Calculations on BaCrF6 (R-3m) (-1% biaxial strain in the (0001) plane) with r2SCAN+SOC yield a net magnetic moment of 0.25 μB per atom.
With r2SCAN+SOC, we obtain for LiCu2VS3Se (Cm, No. 8) a calculated band gap of 1.04 eV.
Experimentally, unstrained PbO2 (Pbcn) has a volume of 13.49 Å³/atom (diffraction). With PET-OMAD-S+D3(BJ) (machine-learned potential), we obtain for scrutinyite (PbO2) (ε_[100] = -0.5%, uniaxial) a volume of 13.5 Å³ per atom.
With r2SCAN, we obtain for Zr3Sc3Ru2Pd4 (I4/mmm) (-0.8% biaxial strain in the (110) plane) a lattice constant a of 4.602 Å, a lattice constant c of 19.94 Å, a density of 8.152 g/cm³, a mean distance to the nearest neighbour of 2.821 Å, a shortest distance from Sc to its first shell of neighbours of 2.808 Å and a longest distance from Sc to its first shell of neighbours of 3.375 Å.
With r2SCAN, we obtain for SrNiGe3 (I4mm, No. 107) a resistivity from phonons at 300 K (in the basal plane) of 18.21 μΩ cm, a resistivity from phonons at 300 K (along c) of 27.83 μΩ cm, an electron-phonon coupling constant λ of 0.416 and an electrons' mean free path at 300 K of 8.232 nm.
Calculations on ZrCuSiP (P4/nmm, No. 129) with r2SCAN yield a volume of 15.2 Å³ per atom.
Calculations on TlGeSbCl6 (P312, No. 149) with r2SCAN yield a lowest optical phonon at the zone centre (negative if imaginary) of -115.2 cm⁻¹, a mean electronic relative permittivity of 3.900 and a long-wavelength refractive index (mean over directions) of 1.975.
Calculations on Zr3V3SiAs2 (P-62m) with r2SCAN yield a net magnetic moment of 0.48 μB per atom.
Calculations on LuAl (Pm-3m, No. 221) with SCAN+rVV10 yield a density of states within about 0.2 eV of the Fermi level of 0.358 states/eV per atom and a mean Fermi velocity of 6.757 10⁵ m/s.
With rVV10, we obtain for Sb4S2Te3Se (Pm, No. 6) a volume of 30.1 Å³ per atom.
Calculations on SrCaGe2Se4 (P2/m, No. 10) (biaxial ε_∥ = +2.4%, (001) plane) with PBEsol yield a calculated band gap of 1.19 eV.
Calculations on ScGaAlN3 (I4mm) (at 7.5 GPa) with r2SCAN yield a volume of 9.5 Å³ per atom.
Experiment gives unstrained Sb (amorphous) a band gap of 0.1 eV. Calculations on gray antimony (Sb) (biaxial ε_∥ = -0.5%, (11-20) plane) with HSE06 yield a calculated band gap of 0.00 eV.
With r2SCAN+D3(BJ), we obtain for Ar (Pm-3n, No. 223) (6 GPa) (remark: doubtful: two programs disagree under rVV10) a lowest optical phonon at the zone centre (negative if imaginary) of 61.77 cm⁻¹.
Calculations on V6RhSi (Pm-3, No. 200) with LDA yield a density of states within about 0.2 eV of the Fermi level of 1.219 states/eV per atom.
Calculations on Y2Pd4AlGa3 (Amm2) with HSE06 yield a density of states within about 0.2 eV of the Fermi level of 0.527 states/eV per atom.
As measured, unstrained RuAl (Pm-3m) has a band gap of 0 eV (metallic, no gap). Calculations on B2 RuAl (Pm-3m) (+3% shear strain between [001] and [110]) with HSE06 yield a calculated band gap of 0.00 eV.
With PET-OMAD-S (machine-learned potential), we obtain for LaPd2Au (P4/mmm, No. 123) an elastic constant C44 of 23.55 GPa, a Poisson's ratio (Hill average) of 0.402, a longitudinal speed of sound in a polycrystal of 3.400 km/s, a transverse speed of sound in a polycrystal of 1.377 km/s and an elastic Debye temperature of 173.8 K.
With r2SCAN, we obtain for TiHfW2N4 (Pmm2, No. 25) a formation energy of -1.02 eV per atom.
With PET-OMat-S+D3(BJ) (machine-learned potential), we obtain for NaLi2H3I2ClBr3 (P1) (remark: doubtful: the cell and its end members may not have kept one structure) an energy of mixing from Li3H3I2ClBr3 and Na3H3I2ClBr3 in the Cm structure of 0.376 meV/atom.
With SCC-DFTB (tight binding), we obtain for Ag (biaxial ε_∥ = -1.5%, (111) plane) a density of states within about 0.2 eV of the Fermi level of 0.332 states/eV per atom, a mean Fermi velocity of 11.77 10⁵ m/s, an energy relative to the unstrained cell of 3.955 meV/atom and a mean in-plane stress, positive in tension of -2.334 GPa.
With r2SCAN, we obtain for Y2C (P63/mmc, No. 194) a density of states within about 0.2 eV of the Fermi level of 0.778 states/eV per atom and an energy relative to the R-3m structure of 33.42 meV/atom.
Calculations on SiSe2 (I-42d, No. 122) with PBEsol yield a mean lattice thermal conductivity at 300 K of 4.517 W/(m K), a lattice thermal conductivity across the c axis at 300 K of 4.158 W/(m K), a lattice thermal conductivity along the c axis at 300 K of 5.236 W/(m K) and a mean lattice thermal conductivity at 300 K with a single isotope of each element of 4.692 W/(m K).
With r2SCAN, we obtain for CsRbIn2Br6 (Cm, No. 8) (remark: doubtful) a hole mass (harmonic mean over directions) of 1.688 m_e.